* triclinic CsYIn₂BrCl₅ (P1, #1): r2SCAN formation energy -1.87 eV atom⁻¹
* half-Heusler TiRhBi: HSE06 me* 1.98 m_e
* Pd7Cd (Fm-3m), +2.4% uniaxial strain along [110], other dimensions held: r2SCAN (remark: without LO-TO splitting) maximum zone-center phonon frequency (no LO-TO splitting) 209 cm-1
* Ni2SiO4 (Fd-3m), +1.6% biaxial strain in the (110) plane: r²SCAN+rVV10 net spin moment 0.57 μB per atom
* hexagonal RbScS₂ (P6₃/mmc, #194): PBEsol volume 23.4 Å³ per atom [measured: RbScS2 (R-3m): volume = 23.98 Å³/atom (293 K, diffraction)]
* tetragonal AuIn₃As₂Te₂ (P4̄m2, #115), under an applied pressure of 2 GPa: HSE06 volume 29.8 Å³ per atom
* cubic Ga₂Ge₂O₇ (Fd3̄m, #227): r2SCAN me* 0.23 m_e
* orthorhombic K₂ZrRuO₆ (Amm2, #38): MACE-MPA-0 (machine-learned potential) formation energy -1.98 eV atom⁻¹
* cubic VGe (P2₁3, #198): PBEsol density of states N(E) averaged over approximately EF ± 0.2 eV 0.533 states/eV per atom
* hexagonal Ni₂PdSn (P6₃/mmc, #194): PBEsol softest optical mode frequency at q = 0 (negative if unstable) 74.78 cm-1
* monoclinic Y₆AlCr₂N₃ (C2/m, #12): PBEsol (remark: not the ground state) formation energy -0.64 eV atom⁻¹
* orthorhombic CaMg₂PdPt (Cmcm, #63): r²SCAN+rVV10 (remark: doubtful) density of states N(E) averaged over approximately EF ± 0.2 eV 0.299 states/eV per atom